{"formula": "CsCdAuS2", "sg": "Cmme", "xc": "HSE06+D3", "energy of formation [eV per atom]": -0.82}
{"formula": "InBr", "sg": "Cmcm", "xc": "BLYP", "remark": "it relaxed far from the starting structure", "volume [Å³ per atom]": 68.7, "experiment": "volume = 32.67 Å³/atom (diffraction)"}
{"formula": "L12 Ni3Al", "xc": "vdW-DF2", "bulk modulus [GPa]": 151, "experiment": "bulk modulus = 170 GPa"}
{"formula": "sapphire (Al2O3)", "xc": "r²SCAN", "volume [Å³ per atom]": 8.5, "experiment": "volume = 8.50 Å³/atom (diffraction)"}
{"formula": "magnetite (Fe3O4)", "sg": "Fd-3m", "xc": "GGA-PBE", "spin moment of Fe [μB]": 3.40, "experiment": "ordered moment = 3.6 μB (single crystal, for Fe, 298 K, B (octahedral) site, possibly 1.2% Ti, room temperature uncertain)"}
{"formula": "AgI", "sg": "F-43m", "xc": "DFT-LDA", "volume [Å³ per atom]": 32.0, "experiment": "volume = 34.31 Å³/atom (diffraction)"}
{"formula": "BaMn2Sb2", "sg": "I4/mmm", "xc": "GGA-PBE", "energy of formation [eV per atom]": -0.41}
{"formula": "alpha-WCl6", "xc": "PBE+U", "volume [Å³ per atom]": 36.0, "experiment": "volume = 25.50 Å³/atom (diffraction)"}
{"formula": "orthorhombic Ruddlesden–Popper La4Ni3O10", "sg": "Cmce", "xc": "GGA-PBE", "remark": "in its own antiferromagnetic order", "net moment [μB per atom]": 0.00}
{"formula": "K2Sn2S5", "sg": "C2/c", "xc": "vdW-DF-cx", "volume [Å³ per atom]": 26.2}
{"formula": "Sr(N3)2", "sg": "Fddd", "xc": "r2SCAN0", "lattice constant a [Å]": 6.077, "lattice constant b [Å]": 11.537, "lattice constant c [Å]": 11.797, "experiment": "a = 6.12, b = 11.546, c = 11.826 Å (single crystal, single-crystal X-ray diffraction, on the paper's own axes)"}
{"formula": "EuCd2P2", "sg": "P-3m1", "xc": "GGA-PBE", "spin moment of Eu [μB]": 6.75}
{"formula": "Ti4O7", "sg": "P-1", "xc": "PBE+D3", "net moment [μB per atom]": 0.07}
{"formula": "orthorhombic CrAs", "xc": "PBEsol, Reuss's bound at 300 K, on the crystal relaxed again in that", "bulk modulus [GPa]": 113}
{"formula": "cubic NiO", "xc": "HSE06+D3", "remark": "D3 may have made this false", "spin moment of Ni [μB]": 1.68, "experiment": "ordered moment = 2 μB (for Ni, bulk)"}
{"formula": "EuIr2Si2", "sg": "I4/mmm", "xc": "HSE", "net moment [μB per atom]": 1.40}
{"formula": "CaTi2O4-type MgCr2O4", "xc": "PBE+D3", "volume [Å³ per atom]": 9.3, "experiment": "MgCr2O4 (Fd-3m): volume = 10.33 Å³/atom (diffraction)"}
{"formula": "In2BP3O12", "sg": "P63/m", "case": "geometry optimized with r2SCAN", "xc": "G0W0 from r2SCAN", "computed least direct gap [eV]": 7.49}
{"formula": "Tl", "sg": "P63/mmc", "xc": "revTPSS", "lattice constant a [Å]": 3.463, "lattice constant c [Å]": 5.514, "experiment": "a = 3.457, c = 5.525 Å (293 K)"}
{"formula": "C15 CsBi2", "xc": "RPBE", "energy of formation [eV per atom]": -0.24}
{"formula": "HoIr2", "sg": "Fd-3m", "xc": "optB86b-vdW", "volume [Å³ per atom]": 17.7, "experiment": "volume = 17.60 Å³/atom (diffraction)"}
{"formula": "Ba2SmInTe5", "sg": "Cmc21", "case": "after r2SCAN+rVV10 structural relaxation", "xc": "G0W0 from r2SCAN", "remark": "4f levels left out", "computed least direct gap [eV]": 1.73}
{"formula": "bismoclite (BiOCl)", "xc": "HSEsol", "remark": "the highest of several in any direction", "LO phonon at Γ [cm⁻¹]": 562}
{"formula": "PtHg2", "sg": "P4/mmm", "xc": "r2SCAN+D4", "volume [Å³ per atom]": 22.1, "experiment": "volume = 21.33 Å³/atom (diffraction)"}
{"formula": "BaMnO3", "sg": "P63mc", "xc": "PBEsol, harmonic, on the crystal relaxed again in that", "remark": "without LO-TO splitting", "top optical phonon [cm⁻¹]": 666, "experiment": "highest zone-centre phonon = 660 cm⁻¹ (single crystal, 295 K, Raman)"}
{"formula": "γ-Si3N4", "sg": "Fd-3m", "case": "on the r2SCAN structure", "xc": "G0W0 and the Bethe-Salpeter equation, for the lowest exciton, which may be dark or indirect", "computed optical gap [eV]": 5.25, "experiment": "band gap = 4.8 eV (cubic spinel, powder, soft X-ray absorption and emission spectroscopy)"}
{"formula": "Th3N4", "sg": "R-3m", "xc": "optB86b-vdW", "energy of formation [eV per atom]": -1.78, "experiment": "formation enthalpy = -1298 kJ/mol (298 K)"}
{"formula": "infinite-layer LaNiO2", "xc": "revTPSS", "elastic constant C33 [GPa]": 247, "elastic constant C44 [GPa]": 50.4, "elastic constant C66 [GPa]": 80.0}
{"formula": "LaRhO3", "sg": "Pnma", "xc": "optB88-vdW", "volume [Å³ per atom]": 12.7, "experiment": "volume = 12.43 Å³/atom (294 K, diffraction)"}
{"formula": "chalcopyrite CdSiAs2", "sg": "I-42d", "xc": "r²SCAN", "volume [Å³ per atom]": 23.9}
{"formula": "rock-salt LiCl", "sg": "Fm-3m", "xc": "vdW-DF2", "remark": "without LO-TO splitting", "top optical phonon [cm⁻¹]": 145, "experiment": "LiCl (Fm-3m): highest zone-centre phonon = 201 cm⁻¹ (film, far-infrared transmission)"}
{"formula": "MgO", "xc": "r²SCAN", "remark": "of the electrons alone, at long wavelengths", "refractive index": 1.73, "birefringence": 0.000, "experiment": "refractive index = 1.74 (periclase, visible light)"}